Calculated properties

Q: What does HSE06 hybrid DFT give for AlZn2NO2 [Cmc21]?
A: The calculated minimum direct energy gap is 3.273 eV and the hole effective mass (harmonic mean over directions) is 1.012 m_0.

Task: estimate the HISS result for Al3B3P4As2 [P3m1].
Answer: calculated minimum direct energy gap 1.893 eV and hole effective mass (harmonic mean over directions) 0.344 m_0

Task: estimate the HSE06 hybrid DFT result for VLi3O4 [C2/m] (on the lattice of Li3NbO4).
Answer: calculated minimum direct energy gap 2.636 eV
Measurements on unstrained VLi3O4 (Pmn21) find an optical gap of 3.87 eV (single crystal, UV-visible transmission edge).

Q: What does HSE06 hybrid DFT give for LiNbO2 [P63/mmc] (-3% uniaxial strain along [1-100])?
A: The calculated minimum direct energy gap is 2.245 eV, the hole effective mass (harmonic mean over directions) is 0.662 m_0, the E_strain is 12.56 meV atom⁻¹ and the uniaxial normal stress (compression negative) is -14.09 GPa.

Task: estimate the rVV10 result for C13H17Br2N5O2Pt [P-1].
Answer: calculated minimum direct energy gap 1.605 eV

Q: What does N12-SX give for Mo2SSeTe2 [P3m1] (remark: doubtful)?
A: The calculated minimum direct energy gap is 0.470 eV.

Task: estimate the N12-SX result for Hf2TiS5Se [P3m1].
Answer: calculated minimum direct energy gap 0.751 eV and median optical excitation energy 4.030 eV

Q: What does HSE06 hybrid DFT give for HgP2 [R3m]?
A: The calculated minimum direct energy gap is 1.065 eV.